DFT results

ZrTe in P-6m2, hexagonal by GGA-PBEsol → volume per atom 23.3 Å³/atom [expt.: volume = 23.68 Å³/atom (diffraction)]
Co2Cr2SiGe in P-6m2, hexagonal, 3/3 superlattice by PET-OMat-S (machine-learned potential) → volume per atom 11.8 Å³/atom
L12 Pt3Ti by r²SCAN → volume per atom 15.1 Å³/atom [expt.: volume = 14.80 Å³/atom (diffraction)]
LaScPd2InGa in P2/m, 1 + 1 superlattice by PET-OMAD-S (machine-learned potential) → volume per atom 20.6 Å³/atom
A15 Nb3Te by AM05 → volume per atom 18.0 Å³/atom
In4AuAg in P-3m1, trigonal, 2/2 superlattice by HSE → volume per atom 22.9 Å³/atom
AgRu4MoNb2 in P4/mmm, tetragonal by PET-MAD-S 1.6 (machine-learned potential) → volume per atom 15.3 Å³/atom
PtCaSi in P4/nmm, tetragonal by LAK → volume per atom 20.7 Å³/atom